Calculated properties

Within HSE, antiperovskite Ca$_{3}$SnO is found to have a calculated E$_{g}$ (direct) of 0.378 eV.
Within r²SCAN, In2STe2 [Imm2] (remark: doubtful: two programs disagree under PBEsol) is found to have a density of 5.046 g cm⁻³ and a c-axis length of 6.052 angstrom.
Within GGA-PBEsol, rhombohedral K₂MgGeCl₆ [R3̄, No. 148] is found to have a mean atomic volume of 25.5 Å3/atom.
RbSiH$_{2}$ [C2] (+1% (100) biaxial strain) was studied in r²SCAN, where its E$_{strained}$ − E$_{unstrained}$ equals 0.291 meV/atom and its average in-plane normal stress (+ tensile, − compressive) equals 0.184 GPa.
Within GGA-PBEsol, blue gold (AuIn$_{2}$) (+0.5% (110) biaxial strain) (remark: without LO-TO splitting) is found to have a highest phonon wavenumber at q = 0 (without LO–TO splitting) of 120 cm⁻¹.
Within GGA-PBEsol, tetragonal BaTiO$_{3}$ (-1.6% (110) biaxial strain) (remark: without LO-TO splitting) is found to have a highest phonon wavenumber at q = 0 (without LO–TO splitting) of 506 cm⁻¹. In the lab, unstrained BaTiO3 (P4mm) shows a highest zone-centre phonon of 515 cm⁻¹ (single crystal, Raman).
BaTiAs2 [P63/mmc] (+2.4% biaxial strain in the (0001) plane) was studied in MS2, where its DOS near E$_{F}$ (about ±0.2 eV) equals 0.258 states/eV per atom.
Within r2SCAN-L, HfB [Cmcm] is found to have a formation energy of -0.73 eV/atom. Experimentally, HfB (phase not stated) has a formation enthalpy of -47 kcal/mol (298 K).
Ti$_{4}$N$_{3}$ [I4/mmm] was studied in PET-MAD-S 1.6 (machine-learned potential), where its bulk elastic modulus equals 216 GPa.
rock-salt SnTe [Fm$\bar{3}$m] (-1.5% uniaxial deformation along [001]) was studied in GGA-PBEsol, where its E$_{strained}$ − E$_{unstrained}$ equals 3.225 meV/atom and its stress along the uniaxial loading direction (positive for tension) equals -2.288 GPa.
ZnCAs$_{2}$ [R$\bar{3}$m] was studied in PET-MAD-S 1.6 (machine-learned potential), where its elastic stiffness coefficient c$_{44}$ equals 9.14 GPa, its ν (Hill average) equals 0.343, its longitudinal wave velocity of the polycrystalline aggregate equals 3.837 km/s, its shear sound speed (polycrystalline) equals 1.877 km/s and its Debye temperature from elastic constants equals 228.4 K.
La$_{2}$AgAl$_{7}$ [P$\bar{4}$m2] was studied in rev-vdW-DF2, where its formation energy equals -0.42 eV/atom.
TiCoGe [P-62m] (+1.2% biaxial strain in the (0001) plane) was studied in r²SCAN (remark: doubtful: the result may have an error that comes from the set-up or the analysis), where its lowest optical-branch frequency at the BZ center (negative for an imaginary mode) equals -203.0 cm⁻¹.
thortveitite (Sc2Si2O7) [C2/m] (-0.5% uniaxial strain along [001]) was studied in r²SCAN, where its E$_{strained}$ − E$_{unstrained}$ equals 0.153 meV/atom and its stress along the uniaxial loading direction (positive for tension) equals -0.866 GPa.
Within r2SCAN+D3(BJ)-ATM, ordered CaSe$_{0.8}$Te$_{0.2}$ [I4/m] (-3% (001) biaxial strain, out-of-plane dimension fixed) is found to have a lowest optical-branch frequency at the BZ center (negative for an imaginary mode) of 76.01 cm⁻¹, an average high-frequency dielectric constant of 5.466, a n$_{avg}$ (long-wavelength limit, mean over directions) of 2.338 and a birefringence Δn (n$_{e}$ − n$_{o}$) of -0.019.
Within r2SCAN-L, Ga$_{2}$SiS [I$\bar{4}$2d] (+1% uniaxial deformation along [100]) is found to have a calculated E$_{g}$ (direct) of 1.561 eV.
Within MACE-MPA-0 (machine-learned potential), L12-ordered Fe$_{3}$Pt is found to have a lowest optical-branch frequency at the BZ center (negative for an imaginary mode) of 126.5 cm⁻¹.
Hf2CuGa [Amm2] was studied in GGA-PBEsol (remark: without LO-TO splitting), where its highest phonon wavenumber at q = 0 (without LO–TO splitting) equals 251 cm⁻¹.
K2Sr2AsP [P-4m2] was studied in r²SCAN (remark: without LO-TO splitting), where its highest phonon wavenumber at q = 0 (without LO–TO splitting) equals 201 cm⁻¹.
Y$_{2}$ZrTaAs$_{2}$ [Immm] was studied in GGA-PBEsol, where its mean atomic volume equals 20.6 Å3/atom.
ordered Sc$_{0.5}$Ga$_{0.5}$N [R$\bar{3}$m] (-2% uniaxial deformation along [0001]) was studied in HSE, where its calculated E$_{gap}$ equals 2.60 eV.
Within HSE, GaAl2P3 [Immm] is found to have a DOS near E$_{F}$ (about ±0.2 eV) of 0.347 states/eV per atom.
LiNbO$_{2}$ [R3m] was studied in GGA-PBEsol, where its formation energy equals -2.51 eV/atom.
ZrMgSi [P$\bar{6}$m2] was studied in HISS (remark: without LO-TO splitting), where its highest phonon wavenumber at q = 0 (without LO–TO splitting) equals 467 cm⁻¹.